First-principles data

Formula  Space group  System  Functional  Volume [Å³ per atom]  expt.
FeAl₂  Pmmm  -  DFT (PBE)  15  -
TaAl  Cmmm  -  r2SCAN meta-GGA  17  -
InGaAlP3  Imm2  -2% biaxial strain in the (001) plane  PBE+D3(BJ)  22  -
beta-gallium telluride  -  -  PBE+D3  31  GaTe (C2/m): volume = 29.94 Å³/atom (diffraction)
TaNbN2  Imm2  -1% biaxial strain in the (100) plane  PW91  11  -
Sc2SnSiO7  Cm  -  MACE-MPA-0+D3(BJ) (machine-learned potential)  13  -
Fe4Co5Pt  Cmmm  -1% uniaxial strain along [001]  PET-OMat-S (machine-learned potential)  12  -
Ge₄S₃Te  R3̄m  -  r2SCAN meta-GGA  21  -